Ge4S2SeTe (Pm, no. 6), Pm ordering, 44% unlike pairs; rev-vdW-DF2; energy per atom referenced to the Pm-ordered phase with 22% unlike pairs: 5.091 meV/atom
Ge2O6TiZr (P4/mmm, no. 123), under 2 GPa pressure; GGA-PBE; change in cell volume: -1.190 %
AsNb (I4_1md, no. 109); PET-OMat-S (machine-learned potential); compression modulus: 161 GPa [lab value: bulk modulus = 179.6 GPa (tetragonal, powder, 300 K, high-pressure XRD)]
hcp Tm (P6_3/mmc, no. 194), [11-20] axis strained uniaxially by -2%; GGA-PBEsol (remark: doubtful); E_strained − E_unstrained: 1.262 meV/atom
W2SSe3 (C2/m); r2SCAN+D3(BJ); lattice parameter a: 26.43 angstrom; b lattice parameter: 3.266 angstrom; c: 5.652 angstrom; D_calc: 8.854 g/cm3; avg. NN distance rNN: 2.466 angstrom; conventional unit cell angle β: 101.8 °
F2HP (P2_12_12_1, no. 19), under biaxial strain of -2.25% in the (001) plane; rev-vdW-DF2; E_strained − E_unstrained: 1.159 meV/atom; mean biaxial stress (tension positive): -0.614 GPa
KMoS2 (P-1, no. 2), [100] axis strained uniaxially by -1%; GGA-PBEsol; V/N: 18.9 A^3/atom
BiSbTe3 (R3m, no. 160); PBE+D3(BJ); V/N: 32.5 A^3/atom
chalcopyrite MgN2Si (I-42d, no. 122), [001] axis strained uniaxially by -0.5%; GGA-PBEsol; average strain perpendicular to the loading direction: 0.192 %
CeMg2Si2-type As2BaPd2; GGA-PBE; density of states within about 0.2 eV of the Fermi energy: 0.414 states/eV per atom
AlO3Y (R-3, no. 148), under biaxial strain of +1.5% in the (0001) plane; PET-OMAD-S (machine-learned potential); V/N: 11.4 A^3/atom [lab value: unstrained AlO3Y (P63/mmc): volume = 12.34 Å³/atom (diffraction)]
AgAu4Pd (P-6m2, no. 187), under 3 GPa pressure; GGA-PBEsol; change in cell volume: -1.774 %
Pb4SSeTe2 (Pmm2, no. 25), under biaxial strain of +1.6% in the (001) plane; GGA-PBE; lattice parameter a: 4.533 angstrom; b lattice parameter: 6.500 angstrom; c: 8.881 angstrom; D_calc: 7.584 g/cm3; avg. NN distance rNN: 3.102 angstrom; longest S bond length in the first coordination shell: 3.252 angstrom
GeSe2 (I-42d, no. 122); PBE0@PBE; computed minimum vertical band gap: 3.195 eV [lab value: GeSe2 (P21/c): band gap = 2.5 eV (crystalline)]
C2TaZr (P4/mmm, no. 123), +4.5% [001]/[110] shear strain; PET-OMAD-S (machine-learned potential) (remark: without LO-TO splitting); highest phonon wavenumber at q = 0 (without LO–TO splitting): 649 cm^-1
TaNbC (P3m1), +3% biaxial strain in the (10-10) plane; PET-OMat-S (machine-learned potential); E_strained − E_unstrained: 31.03 meV/atom; mean biaxial stress (tension positive): 11.55 GPa